First-principles data

PBEsol gives inverse Heusler Mn₂CoGe (remark: doubtful) a magnetic moment of 0.8 μB per atom. Experiment gives Mn2CoGe (F-43m) a saturation moment per atom of 0.7475 μB (polycrystal, 5 K, SQUID).
PBEsol gives Y at the Sr position (YSr) (next to 6 P and 8 Pd) in Sr₂Pd₃P₃ in Immm, no. 71 (1 in every 8 substituted) a N(E) within ~0.4 eV of EF of 0.344 states/eV per atom.
r2SCAN predicts that Fe at the Ni position (FeNi) in LaRh₂NiB in P2/m, no. 10 (1 in every 6 substituted) has an energy of substitution of 0.9 eV.
rVV10 predicts that NiO₂ (nickel dioxide) in P6₃mc, no. 186 (remark: doubtful: it relaxed to a cell whose proportions differ from the given one's by over 8%) has a reciprocal of the direction-averaged inverse hole effective mass of 3.826 m_0.
r2SCAN predicts that the (110) surface of Ti2ZnAl in P4/mmm (3.9 Å film) has an average nearest-neighbour interatomic distance of 2.647 Å, a film thickness t from the outermost nuclear positions of 1.920 Å and a minimum atomic pair distance r_min of 2.551 Å.
HSE06 gives Ti7Al6 in R-3m a N(E) within ~0.4 eV of EF of 0.484 states/eV per atom.
r2SCAN predicts that LaSc₅Al₄(101) in P4/mmm, no. 123 (film thickness 13.2 Å) has an E_surf of 1.4 J/m².
PET-MAD-S 1.6 (machine-learned potential) gives Ba at the Sr position (BaSr) in SrLaSi₄ in I4̄m2, no. 119 (1 in every 9 substituted) an energy of substitution of 0.2 eV.
r2SCAN predicts that CaCu₂In(001) in Pmma, no. 51 (film thickness 21.5 Å) has a workfunction of 3.5 eV.
HSE06 predicts that La₂AgP₂O(110) in C2/m, no. 12 (film thickness 8.0 Å) has an electron affinity of 2.2 eV.
r2SCAN+rVV10 gives ScNi₈P₂(001) in C2/m, no. 12 (film thickness 6.7 Å) a workfunction of 4.7 eV.
PET-MAD-S 1.6 (machine-learned potential) predicts that a neutral Ti vacancy (VTi) in ScZrTi₂P₂ in I4mm, no. 107 (30-atom supercell, referenced to the pure elements) has an energy of formation of 1.5 eV.
r2SCAN predicts that the (001) surface of Cu2Al in I41/amd (11.1 Å film) has an E_surf of 1.6 J/m².
LDA gives the (110) surface of CsZnI3 in C2/m (8.2 Å film) an electron affinity of 2.0 eV.
PBEsol predicts that Al at the Si position (AlSi) in Ag₂In₂SiS₆ in Cc, no. 9 (1 in every 4 substituted) has a calculated width of the largest electronic gap close to EF of 0.705 eV and a calculated HOMO-LUMO gap of 0.000 eV. When undoped Ag2In2SiS6 (monoclinic, Cc) is measured, the band gap is 2.41 eV.
r2SCAN gives VRuO₃(010) in P1̄, no. 2 (film thickness 16.9 Å) (remark: doubtful) an average nearest-neighbour interatomic distance of 1.924 Å, a film thickness t from the outermost nuclear positions of 16.57 Å and a minimum atomic pair distance r_min of 1.707 Å.